Relaxed structures from a DFT study of Mg on B's site in BAs (F-43m)

They can include metastable forms and reference structures, such as a clean host or a free molecule. Learned potentials proposed many of the starting structures, and made any amorphous part.

A periodic cell (As27B26Mg, charge +1), relaxed in DD-RSH-CAM:
54
Lattice="-7.1767 0 7.1767 0 7.1767 7.1767 -7.1767 7.1767 0" pbc="T T T"
Mg -7.176 7.178 0.098
As -3.588 3.59 3.578
As -5.983 5.986 3.592
As -8.369 8.37 3.592
B -2.391 2.395 4.775
B -4.784 4.784 4.776
B -7.176 7.178 4.78
As -5.992 3.597 5.969
As -8.373 5.981 5.974
As -3.596 5.994 5.968
As -10.756 8.362 5.968
As -5.979 8.375 5.974
As -8.36 10.759 5.969
B -4.772 2.405 7.118
B -2.403 4.774 7.118
B -7.178 4.79 7.17
B -9.565 7.175 7.171
B -4.787 7.18 7.171
B -7.174 9.566 7.17
As -8.373 3.594 8.358
As -10.759 5.978 8.358
As -5.985 5.987 8.363
As -8.367 8.368 8.363
As -3.592 8.378 8.358
As -10.764 10.766 8.403
As -5.979 10.762 8.358
As -12.946 8.583 8.591
As -8.583 12.95 8.591
B -7.184 2.431 9.588
B -9.564 4.788 9.562
B -4.798 4.8 9.566
B -11.921 7.166 9.591
B -7.176 7.178 9.563
B -2.431 7.19 9.591
B -9.554 9.556 9.566
B -4.788 9.568 9.562
B -7.169 11.924 9.588
As -8.367 5.984 10.761
As -10.745 8.364 10.788
As -5.985 8.371 10.761
As -13.167 10.782 10.786
As -8.361 10.75 10.786
As -10.784 13.168 10.788
B -7.167 4.772 11.933
B -9.581 7.181 11.933
B -4.771 7.174 11.933
B -7.185 9.583 11.933
B -11.956 9.574 11.957
B -9.573 11.958 11.957
As -8.489 8.493 13.049
As -13.04 13.039 13.049
As -10.764 10.766 13.177
B -9.592 9.594 14.33
B -11.937 11.938 14.33

A periodic cell (As27B26Mg, net moment 1 μB), relaxed in DD-RSH-CAM:
54
Lattice="-7.1767 0 7.1767 0 7.1767 7.1767 -7.1767 7.1767 0" pbc="T T T"
Mg -7.176 7.178 0.051
B -2.428 0.007 2.425
B -7.172 4.751 2.422
B -4.748 7.172 2.425
As -3.588 3.59 3.579
As -5.982 5.984 3.588
As -8.37 8.371 3.588
B -2.391 2.394 4.784
B -4.784 4.785 4.784
B -7.176 7.178 4.787
As -5.989 3.591 5.972
As -8.374 5.981 5.976
As -3.588 5.99 5.971
As -10.764 8.366 5.971
As -5.979 8.375 5.976
As -8.363 10.765 5.972
B -4.763 2.416 7.152
B -7.176 4.788 7.177
B -2.412 4.763 7.152
B -9.567 7.177 7.177
B -4.785 7.178 7.177
B -7.176 9.568 7.177
As -8.372 3.588 8.36
As -10.766 5.98 8.361
As -5.981 5.984 8.367
As -8.37 8.371 8.366
As -3.586 8.375 8.361
As -10.764 10.766 8.373
As -5.98 10.767 8.36
As -12.984 8.546 8.558
As -8.545 12.986 8.558
B -7.18 2.428 9.599
B -9.564 4.789 9.565
B -4.79 4.792 9.57
B -7.176 7.178 9.568
B -9.562 9.564 9.57
B -4.788 9.567 9.565
As -8.369 5.984 10.763
As -10.754 8.36 10.775
As -5.983 8.372 10.763
As -13.171 10.775 10.773
As -8.358 10.757 10.773
As -10.775 13.172 10.775
B -9.589 7.189 11.934
B -7.189 9.591 11.935
B -14.339 11.941 11.936
B -11.94 14.343 11.934
B -11.958 9.572 11.962
B -9.571 11.96 11.962
As -8.499 8.503 13.03
As -13.029 13.029 13.03
As -10.764 10.766 13.17
B -9.592 9.595 14.335
B -11.936 11.937 14.335

A periodic cell (As27B26Mg, charge -1), relaxed in DD-RSH-CAM:
54
Lattice="-7.1767 0 7.1767 0 7.1767 7.1767 -7.1767 7.1767 0" pbc="T T T"
Mg -7.177 7.178 0.016
B -9.597 7.168 2.429
As -3.588 3.589 3.58
As -5.984 5.986 3.579
As -8.368 8.37 3.579
B -9.569 4.784 4.79
B -4.787 4.788 4.788
B -7.176 7.178 4.79
B -9.565 9.567 4.788
B -4.783 9.571 4.79
As -5.981 3.585 5.978
As -8.373 5.981 5.979
As -3.582 5.982 5.977
As -10.77 8.373 5.977
As -5.979 8.374 5.979
As -8.371 10.771 5.978
B -7.174 4.786 7.181
B -9.57 7.179 7.181
B -4.782 7.176 7.181
B -11.929 9.604 7.192
B -7.178 9.57 7.181
B -9.6 11.928 7.192
As -10.764 10.766 8.35
As -8.367 3.582 8.365
As -10.773 5.985 8.366
As -5.978 5.981 8.372
As -8.374 8.375 8.372
As -3.579 8.37 8.366
As -5.984 10.774 8.365
As -13.016 8.515 8.508
As -8.513 13.017 8.508
B -9.564 4.789 9.565
B -11.932 7.187 9.605
B -7.176 7.178 9.573
B -14.343 9.599 9.603
B -9.569 9.57 9.576
B -4.788 9.566 9.565
B -7.185 11.933 9.602
B -11.959 11.962 9.576
As -8.371 5.983 10.767
As -10.762 8.356 10.766
As -5.981 8.373 10.767
As -13.175 10.769 10.766
As -8.354 10.763 10.766
As -10.767 13.177 10.767
B -9.595 7.196 11.937
B -7.193 9.597 11.939
B -14.335 11.935 11.94
B -11.934 14.336 11.938
As -8.506 8.509 13.015
As -13.023 13.024 13.016
As -10.764 10.766 13.17
B -9.591 9.594 14.339
B -11.938 11.938 14.339

A periodic cell (As27B26Mg, charge +3), relaxed in DD-RSH-CAM:
54
Lattice="-7.1767 0 7.1767 0 7.1767 7.1767 -7.1767 7.1767 0" pbc="T T T"
B -2.409 2.409 0.012
B -4.767 4.77 0.012
Mg -7.176 7.179 0.062
B -2.41 0.048 2.397
B -4.782 2.398 2.394
B -0.038 2.413 2.4
B -7.138 4.766 2.4
B -2.394 4.781 2.394
B -4.765 7.13 2.397
As -3.588 3.589 3.585
As -5.983 5.984 3.61
As -8.369 8.371 3.61
B -4.775 0.042 4.76
B -7.152 2.403 4.759
B -2.395 2.4 4.78
B -9.567 4.786 4.786
B -4.78 4.778 4.78
B -0.024 4.776 4.759
B -2.4 7.137 4.76
B -7.176 7.178 4.784
B -4.785 9.57 4.786
As -5.989 3.607 5.979
As -8.37 5.984 5.977
As -3.606 5.988 5.979
As -10.747 8.368 5.979
As -5.982 8.371 5.977
As -8.363 10.749 5.979
B -4.767 2.412 7.126
B -2.409 4.767 7.126
B -7.179 4.793 7.171
B -9.561 7.176 7.171
B -4.791 7.179 7.171
B -7.174 9.563 7.171
As -8.373 3.61 8.362
As -10.742 5.978 8.361
As -5.988 5.99 8.359
As -8.364 8.365 8.359
As -3.61 8.377 8.361
As -5.979 10.745 8.362
As -10.764 10.766 8.406
As -12.923 8.607 8.622
As -8.605 12.925 8.621
B -4.8 4.8 9.556
B -7.176 7.178 9.557
B -9.552 9.556 9.556
As -8.366 5.983 10.743
As -5.987 8.373 10.743
As -10.746 8.39 10.782
As -13.148 10.778 10.779
As -8.38 10.755 10.778
As -10.783 13.142 10.782
As -8.549 8.554 12.991
As -12.981 12.979 12.992
As -10.764 10.766 13.172

A periodic cell (As27B26Mg, charge +2, net moment 1 μB), relaxed in DD-RSH-CAM:
54
Lattice="-7.1767 0 7.1767 0 7.1767 7.1767 -7.1767 7.1767 0" pbc="T T T"
Mg -7.176 7.178 0.08
B -2.422 0.03 2.406
B -4.785 2.394 2.39
B -0.022 2.423 2.406
B -7.154 4.755 2.406
B -4.754 7.149 2.406
As -3.588 3.59 3.581
As -5.983 5.986 3.6
As -8.369 8.37 3.6
B -4.772 0.02 4.757
B -2.393 2.397 4.776
B -4.782 4.782 4.776
B -7.176 7.178 4.782
B -2.404 7.159 4.757
As -5.99 3.603 5.974
As -8.372 5.983 5.976
As -3.601 5.99 5.973
As -10.751 8.365 5.973
As -5.98 8.373 5.976
As -8.362 10.753 5.974
B -4.767 2.41 7.121
B -2.408 4.769 7.121
B -7.178 4.792 7.171
B -9.563 7.176 7.171
B -4.789 7.18 7.171
B -7.174 9.564 7.171
As -8.373 3.602 8.36
As -10.751 5.978 8.36
As -5.986 5.989 8.362
As -8.366 8.367 8.362
As -3.601 8.377 8.36
As -10.764 10.766 8.405
As -5.979 10.754 8.361
As -12.935 8.595 8.603
As -8.594 12.937 8.603
B -9.567 4.785 9.566
B -4.799 4.8 9.562
B -7.176 7.178 9.56
B -9.553 9.556 9.562
As -8.366 5.983 10.752
As -10.746 8.376 10.786
As -5.986 8.372 10.753
As -13.158 10.78 10.783
As -8.371 10.753 10.783
As -10.783 13.156 10.786
B -7.184 4.772 11.934
B -7.168 9.583 11.934
B -11.958 9.572 11.96
B -9.57 11.96 11.96
As -8.518 8.523 13.021
As -13.011 13.009 13.021
As -10.764 10.766 13.175
B -9.59 9.591 14.349
B -11.939 11.941 14.349

A periodic cell (As27B26Mg, charge +1, net moment 2 μB), relaxed in DD-RSH-CAM:
54
Lattice="-7.1767 0 7.1767 0 7.1767 7.1767 -7.1767 7.1767 0" pbc="T T T"
Mg -7.176 7.178 0.05
B -2.422 0.025 2.418
B -4.785 2.393 2.394
B -0.02 2.425 2.418
B -7.156 4.754 2.418
B -4.753 7.154 2.418
As -3.588 3.59 3.582
As -5.982 5.983 3.594
As -8.37 8.372 3.594
B -4.767 0.011 4.761
B -7.173 2.411 4.762
B -2.393 2.396 4.785
B -9.568 4.786 4.787
B -4.782 4.783 4.785
B -7.176 7.178 4.787
B -2.408 7.168 4.761
B -4.785 9.57 4.787
As -5.987 3.597 5.975
As -8.372 5.983 5.975
As -3.594 5.987 5.975
As -10.758 8.368 5.975
As -5.98 8.373 5.975
As -8.365 10.759 5.975
B -9.592 2.418 7.176
B -4.758 2.421 7.15
B -11.937 4.761 7.176
B -7.177 4.79 7.176
B -2.417 4.758 7.15
B -9.565 7.177 7.176
B -4.787 7.178 7.176
B -7.176 9.565 7.176
As -8.373 3.598 8.361
As -10.756 5.979 8.361
As -5.983 5.986 8.364
As -8.369 8.37 8.364
As -3.596 8.377 8.361
As -10.764 10.766 8.374
As -5.979 10.758 8.361
As -12.965 8.567 8.574
As -8.564 12.965 8.573
B -9.567 4.786 9.57
B -4.792 4.792 9.565
B -7.176 7.178 9.566
B -9.561 9.563 9.565
As -8.368 5.984 10.755
As -10.753 8.371 10.772
As -5.984 8.372 10.755
As -13.162 10.774 10.77
As -8.366 10.758 10.77
As -10.775 13.161 10.772
B -7.179 4.767 11.938
As -8.524 8.529 13.011
As -13.005 13.003 13.011
As -10.764 10.766 13.165
